DFT results

1. orthorhombic WF₆: r2SCAN+rVV10 magnetic moment per atom 0.0 μB/atom
2. BaZnOS (Cmcm): r2SCAN formation energy from the elements -2.1 eV/atom
3. GdRhTe (F-43m): r2SCAN (remark: without scattering by spins) lattice contribution to the thermal conductivity along a at 300 K (Boltzmann transport, r2SCAN functional) 4.86 W m⁻¹ K⁻¹, κ_L along b at 300 K (r2SCAN, phonon BTE) 4.86 W m⁻¹ K⁻¹, r2SCAN BTE lattice thermal conductivity along c at 300 K 4.86 W m⁻¹ K⁻¹, mean κ_lat at 300 K with no phonon–isotope scattering (r2SCAN phonon BTE) 4.95 W m⁻¹ K⁻¹, κ_L along the highest-κ direction at 300 K (r2SCAN, BTE) 4.86 W m⁻¹ K⁻¹
4. Rb4HfO4 (P21/c): HSE06 calculated minimum direct band gap 4.13 eV, calculated electronic band gap E_g with SOC included 4.11 eV
5. chalcopyrite CdSiAs2 (I-42d): r2SCAN with the gap of HSE06, with independent particles k (film, λ = 193 nm) 2.52, n (film, λ = 193 nm) 1.64
6. antiperovskite Ce3AlN (Pm-3m), (100) surface: r2SCAN surface energy 1.0 J/m^2
7. Zn₂SnS₄ (I4̄), carriers: holes: full matrix elements in PBEsol, on HSE06's bands mobility of holes computed using the full matrix elements 28 cm² V⁻¹ s⁻¹
8. TlSb₃S₅ (P2₁/c): HSE06 calculated VBM–CBM gap 2.1 eV
9. In2Se5 (C2/m): r2SCAN calculated Kane energy E_P of the lowest direct interband transition 0.60 eV
10. phase II KNO₃: AMSET without the carriers' screening of phonons (r2SCAN's bands fitted to HSE06's, with spin-orbit coupling) POP share of the total electron scattering rate at 600 K (pure crystal) 99 %, thermoelectric power factor (PF) anisotropy ratio, best/worst axis, with electron doping optimised for the best axis (AMSET, T = 600 K) 2.6, AMSET power factor at 600 K and optimal electron doping along the most favourable axis 0.8 μW/(cm K²), σ (AMSET, n_e = 10¹⁹ cm⁻³, T = 600 K) 1 S/cm, AMSET carrier mobility at an n-type doping level of 10¹⁹ cm⁻³ and T = 600 K 0.0 cm² V⁻¹ s⁻¹
11. Y3BiS6 (P21/m): HSE06 calculated minimum direct band gap 2.71 eV
12. Cr₃Ta₈O₂₄ (P2/m): r2SCAN+U (remark: the magnetic order is undecided) maximum atomic magnetic moment μ_max 2.67 Bohr magnetons, volume magnetization μ_0M 0.08 T, abs(P(E_F)) 1 %, energy of the lowest non-ferromagnetic order relative to the ferromagnetic state -4 meV per magnetic atom
13. Mn₃Ga₂Al₂ (C2/m): r2SCAN shear modulus 71 GPa, Young modulus 172 GPa
14. Zr2TaTe6 (C2/m): vdW-DF3-opt2 formation energy from the elements -0.7 eV/atom
15. Rb₂Mn₃O₄ (Ibam): HSE06 calculated minimum direct band gap 2.40 eV
16. YSbSe₃ (P2₁/m): HSE06 calculated VBM–CBM gap 1.4 eV
17. LaZrTa3O11 (C2): r2SCAN calculated VBM–CBM gap 3.9 eV
18. YTiN₂ (R3̄m): r2SCAN formation energy from the elements -1.8 eV/atom
19. ZnMo8O10 (I41md), (112) surface: r2SCAN surface energy 1.9 J/m^2
20. Dy₃Sc₂S₇ (C2/m): r2SCAN (remark: 4f moments left out) magnetic moment per atom 0.0 μB/atom
21. Sc₂V₃O₈ (C2): HSE06, on the structure from r2SCAN electronic contribution to the dielectric constant 5.27
22. beta-SrSi₂: r2SCAN, at 300 K with vibrations r2SCAN volume at 300 K including vibrational effects 23.17 Å3/atom; vs lab value: volume 22.63 Å³/atom (diffraction)
23. Y2ZnS (Cmcm): r2SCAN formation energy from the elements -1.3 eV/atom
24. YAsS (Pnma): r2SCAN+rVV10 shear modulus 62 GPa, Young modulus 152 GPa